DFT results

With r2SCAN meta-GGA, we obtain for NaZnSiO3(OH) (P212121) a formation energy per atom of -2.16 eV/atom.

Calculations on lithium palladium germanide (Li2PdGe) (Fm-3m) with r2SCAN meta-GGA yield a V/N of 13.3 Å3/atom.

With r2SCAN+rVV10, we obtain for cesium gallium bismuth hydride (Cs2GaBiH2) (Imm2) a calculated density of 5.38 g cm⁻³, an E_hull (compound itself excluded from the hull) of -40 meV per atom and a crystal binding energy relative to isolated atoms of 2.41 eV/atom.

With HSE06 hybrid DFT, we obtain for NdTiTaO6 (Pmc21) (remark: 4f levels left out) a calculated energy band gap of 4.50 eV.

With r2SCAN meta-GGA, we obtain for KNbO3 (Pm-3m) a V/N of 12.8 Å3/atom. Experiment gives KNbO3 (P4mm) a volume of 12.98 Å³/atom (diffraction).

Calculations on intermetallic ScNiBi (F-43m) (temperature: 300) with Boltzmann equation in PET-OMat (on a structure that the potential relaxed and DFT didn't) yield an average phonon thermal conductivity at room temperature from Boltzmann transport with an ML potential of 9.50 W/m·K, a phonon thermal conductivity in the direction of highest conductivity at room temperature from Boltzmann transport calculations with an ML potential of 9.50 W/m·K, a lattice thermal conductivity along the least conductive direction at room temperature (BTE, machine-learned potential) of 9.50 W/m·K, a κ_L,max/κ_L,min at room temperature (MLIP, BTE) of 1.00, an orientation-averaged phonon thermal conductivity at room temperature excluding phonon-isotope scattering (BTE with MLIP force constants) of 9.60 W/m·K and an average phonon linewidth-to-frequency ratio at room temperature from the Boltzmann transport equation with a machine-learned interatomic potential of 0.5 %.

Calculations on intermetallic LuAu3 (I4/mmm) with anisotropic Eliashberg theory in PBEsol yield a superconducting transition temperature from anisotropic Eliashberg theory of 0.0 K.

With r2SCAN+D4, we obtain for tantalum niobium oxide (TaNbO5) (Cm) a formation energy per atom of -3.01 eV/atom.

Calculations on Li4(O2)F3 (C2/m) with r2SCAN meta-GGA yield a max. atomic moment of 0.28 μ_B, a volume magnetization μ_0M of 0.00 T and a ferromagnetic stabilization energy relative to the lowest competing magnetic order of -6 meV per magnetic atom.

With r2SCAN+rVV10, we obtain for potassium sodium antimonide (K3Na3Sb2) (P21/m) (temperature: 300) a maximum directional lattice thermal conductivity at room temperature from the Boltzmann transport equation with r2SCAN of 0.83 W/m·K, a directionally averaged lattice thermal conductivity κ_l at room temperature for a monoisotopic composition (Peierls–Boltzmann equation, r2SCAN) of 0.70 W/m·K, a mean fractional phonon linewidth ⟨Γ/ω⟩ at room temperature from vdW-corrected r²SCAN of 5.2 %, an off-diagonal share of the phonon thermal conductivity at room temperature (r2SCAN including dispersion interactions) of 29 %, a four-phonon scattering fraction for heat-carrying modes at room temperature from the Boltzmann transport equation with r2SCAN of 16 % and a Λ at κ_cum/κ_L = 0.5 (r2SCAN phonon BTE, 300 K) of 10.7 nm.

Calculations on CsCl-type osmium monosilicide with DFT (PBEsol) yield a ρ(300 K) for 8 nm × 8 nm wire of 17.5 micro-ohm cm.

Calculations on As4Te3S3 (P21/m) with r2SCAN+rVV10 yield a formation energy per atom of 0.00 eV/atom.

Calculations on barium metaniobate (P4) with HSE06 hybrid DFT yield a calculated smallest direct gap of 4.09 eV. When BaNb2O6 (C2221) is measured, the band gap is 3.77 eV (powder, diffuse reflectance).

Calculations on manganese zinc nitride (Mn3ZnN) (Pm-3m) with DFT (PBE) yield a net magnetic moment μ of 0.00 μB per atom.

With r2SCAN meta-GGA, we obtain for platinum zinc germanide (Pt2ZnGe2) (P-3m1) a calculated density of 11.89 g cm⁻³, an E_hull (compound itself excluded from the hull) of 133 meV per atom, a crystal binding energy relative to isolated atoms of 4.45 eV/atom and a DOS(E_F) of 0.43 per eV per atom.

With r2SCAN+rVV10, we obtain for PbZn5P2Br6 (Pm) a calculated density of 4.72 g cm⁻³, an E_hull (compound itself excluded from the hull) of 44 meV per atom and a crystal binding energy relative to isolated atoms of 2.68 eV/atom.

Calculations on hafnium iron silicide (HfFeSi) (Pnma) with r2SCAN+rVV10 yield a calculated density of 9.83 g cm⁻³, an E_hull (compound itself excluded from the hull) of -64 meV per atom, a crystal binding energy relative to isolated atoms of 6.18 eV/atom and a DOS(E_F) of 0.20 per eV per atom.

Calculations on Sn2SeBr2 (R-3m) with HSE06+D3 yield a calculated smallest direct gap of 1.13 eV, a calculated density of 5.27 g cm⁻³ and an E_hull (compound itself excluded from the hull) of 69 meV per atom.

With phonons alone in PBEsol, at 300 K, we obtain for intermetallic LiCu (R-3m) an electron mean free path at room temperature of 12.7 nm.

Calculations on calcium magnesium bismuth antimonide (CaMgBiSb) (P4/nmm) with r2SCAN+rVV10 yield a V/N of 28.6 Å3/atom.

With r2SCAN+U+rVV10, we obtain for manganese bromide (Fd-3m) a calculated density of 4.40 g cm⁻³. As measured, MnBr2 (CdI2 type, P-3m1) has a density of 4.385 g/cm³ (298 K, pycnometry in toluene).

Calculations on NaLi(NO3)2 (R-3) with r2SCAN meta-GGA (remark: without LO-TO splitting) yield a highest optical phonon frequency at Γ of 1404 cm^-1.

Calculations on intermetallic AcCuBi2 (P4/nmm) with DFT (PBEsol) yield a V/N of 27.5 Å3/atom.

Calculations on Rb2WS4 (Pnma) with the static χ⁽²⁾, static, by perturbation theory yield a directional maximum of static d_SHG for like polarizations of 0.00 pm/V and a powder d_eff in the static limit of 0.00 pm/V.